Calculated properties

GGA-PBEsol predicts that CNNbZr (No. 123) (at 8 GPa) has an a-axis length of 3.142 Å, a lattice parameter c of 4.491 Å, a density of 7.870 g/cm³, an average nearest-neighbor distance ⟨d$_{NN}$⟩ of 2.222 Å, a smallest first-neighbour distance of zirconium of 2.222 Å and a longest Zr–X distance (X = first-shell neighbor) of 2.246 Å.
SevenNet-l3i5 (machine-learned potential) gives Ru2IrCuAl4 (Pmmm) (+2.25% biaxial strain in the (100) plane, other dimensions held) a strain-induced change in total energy of 16.16 meV/atom and a direction-averaged in-plane stress σ$_{ip}$ (positive for tension) of 8.005 GPa.
PET-MAD-S 1.6 (machine-learned potential) predicts that tetragonal perovskite barium titanium oxide (-2.4% biaxial strain in the (001) plane) has a volume of 12.9 Å3/atom. As measured, unstrained BaTiO3 (P4mm) has a volume of 12.86 Å³/atom (diffraction).
MACE-MPA-0 (machine-learned potential) gives FePtNi6 (Pmm2) (-1% biaxial strain in the (010) plane) a volume of 11.6 Å3/atom.
GGA-PBEsol predicts that Fe4SnGe7 (Amm2) (-1% biaxial strain in the (100) plane) has an average DOS within approximately ±0.4 eV of the Fermi level of 0.577 states/eV per atom, a spin polarization near E$_F$ of -32.01 %, a largest local magnetic moment (spin contribution) of 1.158 μ_B, a strain-induced change in total energy of 2.858 meV/atom and a direction-averaged in-plane stress σ$_{ip}$ (positive for tension) of -2.889 GPa.
SCAN gives Al$_3$Ga$_2$P$_5$ (No. 119) (at 4.5 GPa) a calculated lowest direct bandgap of 1.815 eV.
DFT-LDA predicts that zirconium mononitride (No. 194) (+0.75% shear strain between [11-20] and [0001]) (remark: doubtful) has a mean Fermi velocity ⟨v$_F$⟩ of 4.664 10⁵ m/s.
B3PW91 predicts that wurtzite indium(III) antimonide (No. 186) (remark: doubtful: the run may have ended in a false, metastable or unconverged electronic or spin state) has a calculated lowest direct bandgap of 0.372 eV. Measurements on InSb (zincblende, F-43m) find a band gap of 0.18 eV (298 K).